First-principles data

Q: What does HSE06+D3(BJ) give for C₆H₆O₇ [P2₁2₁2₁] (at a pressure of 2 GPa)?
A: The computed E_g^dir is 6.200 eV and the direction-averaged hole mass m_h (harmonic mean) is 7.515 m₀.

Q: What does GW (G0W0@r²SCAN) give for ordered AlP₀.₄As₀.₂Sb₀.₄ [R3m]?
A: The computed E_g^dir is 1.403 eV.

Task: estimate the r²SCAN0 result for the sodium indium chloride Na₃InCl₆ [R3].
Answer: computed E_g^dir 6.285 eV

Task: estimate the HSE06 result for CsNaO8BrCl [R3m].
Answer: computed E_g^dir 5.703 eV and median of the optical transition energies 13.66 eV

Task: estimate the SOGGA11-X result for Ba3W2O9 [R-3m].
Answer: computed E_g^dir 6.295 eV

Q: What does HSE06 give for ordered Mg₀.₅Zn₀.₅Co₂S₄ [F-43m] ((111) in-plane biaxial strain of -3%)?
A: The computed E_g^dir is 2.232 eV, the E(ε) − E(0) is 21.71 meV atom⁻¹ and the average in-plane stress (tensile positive) is -7.246 GPa.

Task: estimate the LDA result for CO₂ [Pnma] (Pnma starting geometry).
Answer: computed E_g^dir 6.423 eV

Q: What does EV93 give for OCl₂ [I4₁/amd] (at a pressure of 0.5 GPa)?
A: The computed E_g^dir is 1.600 eV.

Q: What does PBEsol give for ordered Cd₀.₅Zn₀.₅Se₀.₈₇₅Te₀.₁₂₅ [Pmm2]?
A: The computed E_g^dir is 0.564 eV.

Q: What does r²SCAN+rVV10 give for PbSr₂B₃P₃O₁₅ [C2]?
A: The computed E_g^dir is 5.831 eV.

Task: estimate the r²SCAN result for KCsNH₅ [Cm].
Answer: computed E_g^dir 3.729 eV

Q: What does HSE03 give for ordered CdS₀.₈Se₀.₂ [I4/m] (+1% uniaxial strain parallel to [001])?
A: The computed E_g^dir is 1.096 eV and the median of the optical transition energies is 5.136 eV.

Task: estimate the HSE06+D3 result for Xe [P63/mmc] (at 4.5 GPa).
Answer: computed E_g^dir 7.728 eV and direction-averaged hole mass m_h (harmonic mean) 0.877 m₀
When Xe (Fm-3m) at ambient pressure is measured, the band gap is 9.3 eV (exciton series limit in absorption and reflection).

Task: estimate the B3LYP result for chalcopyrite AlCuTe₂.
Answer: computed E_g^dir 2.514 eV
Measurements on it find a band gap of 2.06 eV (chalcopyrite, 300 K).

Q: What does HSE06 give for the cadmium telluride CdTe [P6₄22]?
A: The computed E_g^dir is 0.947 eV.
Measurements on CdTe (F-43m) find a band gap of 1.5 eV (bulk).

Q: What does LDA give for cubic spinel In₂CdO₄?
A: The computed E_g^dir is 0.990 eV.

Q: What does HSE06 give for AlGa₂AsSe₃ [Cm]?
A: The computed E_g^dir is 1.378 eV.

Task: estimate the HSE06 result for monoclinic WZnO₄ ((010) in-plane biaxial strain of +2%).
Answer: computed E_g^dir 4.513 eV, E(ε) − E(0) 6.833 meV atom⁻¹ and average in-plane stress (tensile positive) 5.119 GPa

Task: estimate the LDA result for GeH₃Br [Cmc2₁].
Answer: computed E_g^dir 3.622 eV

Q: What does MGGAC give for Pb3SeSI2 [Cm]?
A: The computed E_g^dir is 1.955 eV.

Q: What does optB88-vdW give for ZnCa₂NSb [P2₁/m] ((100) in-plane biaxial strain of +0.5%)?
A: The computed E_g^dir is 0.835 eV.

Q: What does SCAN0 give for the zirconium tin sulfide ZrSnS₄ [P-4m2] (-2% uniaxial strain parallel to [001])?
A: The computed E_g^dir is 2.742 eV.

Q: What does AK13 give for C₈H₁₈N₂O₄ [C2/m]?
A: The computed E_g^dir is 5.803 eV.

Task: estimate the CAM-B3LYP result for In₃NaP₂Te₂ [P-4m2] (fixed AgIn₃P₂Te₂ cell).
Answer: computed E_g^dir 4.257 eV

Q: What does AM05 give for GaAl₃Mn₃YO₁₂ [R-3] (120° spin configuration)?
A: The computed E_g^dir is 2.248 eV.

Q: What does r²SCAN+D3(BJ) give for post-perovskite MgSiO₃ (+2.4% uniaxial strain parallel to [100])?
A: The computed E_g^dir is 5.788 eV.
Experimentally, unstrained MgSiO3 (enstatite, Pbca) has a band gap of 8.8 eV (300 K, normal-incidence specular reflectance).

Task: estimate the r²SCANh result for BaSiOSe₂ [P2₁2₁2₁] (fixed SrSiOSe₂ cell).
Answer: computed E_g^dir 3.896 eV

Task: estimate the LAK result for Ge₂TeSe₆ [P-31m] (remark: doubtful: the gap is so narrow that the bands may be crossed or inverted).
Answer: computed E_g^dir 0.785 eV

Task: estimate the GW (G0W0@r²SCAN) result for the barium zirconium titanium oxide Ba₃ZrTi₂O₉ [Amm2] (at a pressure of 3 GPa).
Answer: computed E_g^dir 3.687 eV

Task: estimate the HSE06 result for MgBaAsH [P4/nmm].
Answer: computed E_g^dir 2.136 eV, shear modulus (VRH average) 26.68 GPa, E_VRH 65.12 GPa, c11 95.26 GPa, c12 12.36 GPa and c13 25.50 GPa

Task: estimate the r²SCAN result for the cesium vanadium chloride CsVCl₆ [F-43m].
Answer: computed E_g^dir 1.129 eV

Task: estimate the GW (G0W0@PBE) result for HfGeO₄ [P-4m2].
Answer: computed E_g^dir 2.517 eV